Simulation summary

gamma-TiCu in P4/nmm, +0.75% shear strain between [110] and [001] by HSE12s -> density of electronic states g(E) within roughly 0.2 eV on either side of the Fermi level 0.470 states/eV per atom, mean magnitude of the group velocity on the Fermi surface 4.425 10⁵ m/s, E(ε) − E(0) 0.215 meV atom⁻¹, τ 0.598 GPa
cubic TiCoPtZn in F-43m, on the lattice of TiCoNiZn by r2SCAN+SOC -> calculated bandgap 0.00 eV
HfZr2TaSe8 in P2/m, +1.6% uniaxial strain along [100] by rev-vdW-DF2 -> density of electronic states g(E) within roughly 0.4 eV on either side of the Fermi level 0.320 states/eV per atom, E(ε) − E(0) 2.055 meV atom⁻¹, tension-positive uniaxial stress 1.737 GPa
Ga4AlBN6 in R3 by DFT-r2SCAN -> electron band mass 0.26 m_e
triclinic C₂H₄FNS in P-1, at 3 GPa by r2SCAN+D3(BJ) (remark: doubtful: this method may have relaxed the cell to another structure than the given one) -> volume per atom 9.2 Å³/atom
tetragonal ZnAt₂ in I-42d by DFT-HSE06 -> Debye characteristic temperature from elastic data 81.24 K
rhombohedral KInF₃ in R-3 by DFT-HSE06 -> calculated minimum direct band gap 4.290 eV
trigonal Mg₄Cd₄S₇Se in P3m1, on the lattice of Mg4Zn4S7Se by DFT-r2SCAN -> electron band mass 0.24 m_e
monoclinic V₂Cr₂C₃ in C2/m by MACE-MPA-0 (machine-learned potential) -> shear modulus (VRH average) 147.7 GPa, isotropic Young's modulus in the Voigt–Reuss–Hill (VRH) scheme 372.6 GPa, Poisson's ratio (Voigt–Reuss–Hill average) 0.261, polycrystalline longitudinal elastic wave velocity v_l 8.687 km s⁻¹, shear sound speed (polycrystalline) 4.937 km s⁻¹, Debye characteristic temperature from elastic data 772.4 K
monoclinic ordered HfS₀.₄Se₁.₆ in C2/m by r2SCAN+rVV10 -> crystal density 7.114 g cm⁻³, average distance from each atom to its closest neighbor 2.616 Å, lattice parameter a 13.97 Å, lattice parameter b 3.723 Å, length of lattice vector c 14.27 Å, conventional-cell β 92.14 °
cubic WPd₃ in Pm-3n by DFT-r2SCAN -> density of electronic states g(E) within roughly 0.2 eV on either side of the Fermi level 0.338 states/eV per atom, shear modulus (VRH average) 70.02 GPa, isotropic Young's modulus in the Voigt–Reuss–Hill (VRH) scheme 191.6 GPa, c11 460.8 GPa, c12 131.9 GPa, c44 36.16 GPa
SrTaH7 in P21/m, at 3 GPa by DFT-r2SCAN -> volume per atom 9.4 Å³/atom
BeNaAgSiSe4 in C2 by HSE12s (remark: doubtful: it includes the strain energy of another functional's geometry) -> relative energy vs. the I-4 ordering with 100% heteroatomic pairs 36.13 meV atom⁻¹
tetragonal Ru₃Ni₂Cu in P4mm, -2.25% biaxial strain in the (001) plane, other dimensions held by PET-OMAD-S (machine-learned potential) -> E(ε) − E(0) 22.82 meV atom⁻¹, mean in-plane stress σ_∥ (positive = tensile) -14.25 GPa
cubic CrIr₂Ge in Fm-3m by DFT-PBEsol -> crystal density 15.24 g cm⁻³, average distance from each atom to its closest neighbor 2.621 Å, lattice parameter a 6.053 Å, average of the 8 shortest interatomic distances from the Cr site 2.621 Å
cubic TiPt₇ in Fm-3m by r2SCAN-L -> calculated bandgap 0.00 eV
tetragonal AgAsF₄ in P4/mmm by DFT-HSE06 -> calculated bandgap 3.32 eV
orthorhombic Y₂Ga₄ScAlN₈ in Amm2 by DFT-HSE06 -> calculated bandgap 2.67 eV
tetragonal KYNb₂O₆ in I-42m by DFT (LDA) -> volume per atom 12.1 Å³/atom
monoclinic Fe₁₀Si in C2/m, spins alternating (010) planes by DFT-PBEsol -> calculated bandgap 0.00 eV
D1a MoNi₄ by DFT-HSE06 -> volume per atom 11.2 Å³/atom; vs experimental value: volume = 11.66 Å³/atom (diffraction)
Hf2RuPdP2 in Ama2 by r2SCAN-L (remark: doubtful: it includes the strain energy of another functional's geometry) -> total-energy difference E − E(ordered I-42d) 4.776 meV atom⁻¹
trigonal MnCo₃Al₂ in P-3m1, -1.5% uniaxial strain along [0001] by DFT-PBEsol -> density of electronic states g(E) within roughly 0.4 eV on either side of the Fermi level 0.594 states/eV per atom, spin polarization around the Fermi energy 57.81 %, largest single-site spin moment (m_max) 2.672 μ_B, E(ε) − E(0) 3.087 meV atom⁻¹, tension-positive uniaxial stress -5.991 GPa
triclinic AlGaP₂Te₄Se₄ in P1, -0.5% uniaxial strain along [100] by DFT-PBEsol -> calculated bandgap 0.35 eV